Simulation summary

Compound; Symmetry; Functional; Remark; Average volume per atom [Å³/atom]; measured
O3S3Si2Sn; P1, No. 1; MACE-MPA-0 (machine-learned potential); -; 19.2; -
ordered W0.5Mo0.5; Cmmm, No. 65; DFT (PBE); -; 16.0; -
NaCl-type SeSn; -; DFT (PBE); -; 27.6; volume 27.27 Å³/atom (diffraction)
ScAlO3 perovskite; Pnma; PET-OMAD-S (machine-learned potential); -; 9.3; volume 9.30 Å³/atom (diffraction)
zinc-blende InN; -; BLYP; -; 17.2; InN (P63mc): volume 15.39 Å³/atom (diffraction)
ordered YTa0.5Nb0.5O4; P1, No. 1; MACE-MPA-0 (machine-learned potential); -; 12.4; -
α-MoB2; P6/mmm; DFT (PBEsol); -; 8.6; volume 8.14 Å³/atom (diffraction)
F4K2Pd; I4/mmm, No. 139; DFT (PBEsol); -; 16.9; -
AlCu; P-6m2, No. 187; DFT (PBEsol); -; 13.3; AlCu (C2/m): volume 14.03 Å³/atom (diffraction)
PtSiZr; Pnma, No. 62; MACE-MPA-0+D3(BJ) (machine-learned potential); -; 16.1; volume 16.17 Å³/atom (295 K, diffraction)
FeB-type HfSi; -; DFT (PBE); -; 17.2; volume 16.97 Å³/atom (diffraction)
vacancy-ordered double perovskite Br6Cs2Sn; Fm-3m, No. 225; PET-OMat-S (machine-learned potential); -; 39.8; -
Au3BiCu2In2Sn; P3m1, No. 156; DFT-LDA; -; 21.3; -
A15 BiNb3; -; rSCAN; -; 19.4; -
hcp Pt; P63/mmc; DFT (PBE); -; 15.7; Pt (Fm-3m): volume 15.08 Å³/atom (diffraction)
ordered Nb0.5Ta0.5Si; Amm2, No. 38; DFT (PBE); -; 16.1; -
ZrTiO4; P21/m; LDA+U; -; 18.5; -
ordered Sc0.8In0.2N; I4/m, No. 87; DFT (PBE); -; 11.8; -
Pb2SeS; P4/mmm; WC; -; 27.7; -
ordered InP0.25As0.75; Amm2, No. 38; DFT-LDA; -; 26.9; -
AgGa4; Ccce, No. 68; r2SCAN meta-GGA; -; 18.5; -
Bi2Cl2IP; Pmn2_1, No. 31; DFT-LDA; -; 29.5; -
Cd2P2Sr; C2/m, No. 12; PET-MAD-S 1.6 (machine-learned potential); -; 24.0; -
FeRu; Fd-3m; PET-OMat-S (machine-learned potential); not the ground state; 12.9; -
As3InK6; P2_1/m, No. 11; DFT (PBE); -; 34.6; -
AlCu3In2O6; C2/m, No. 12; DFT (PBEsol); -; 12.4; -
Mg2ZnCd2O5; Cm; DFT (PBEsol); -; 13.4; -
B20 NiSi; P213; PET-MAD-S 1.6 (machine-learned potential); -; 11.2; NiSi (Pnma): volume 12.10 Å³/atom (diffraction)
Li2BiAsO6; R3; MACE-MPA-0 (machine-learned potential); -; 11.4; -
Al6As2PSb3; Pmm2, No. 25; DFT (PBE); -; 26.1; -
AsBrNaY; R3m, No. 160; PET-OMat-S (machine-learned potential); -; 28.1; -
Li2NbVF6; R3; DFT (PBEsol); doubtful; 10.2; -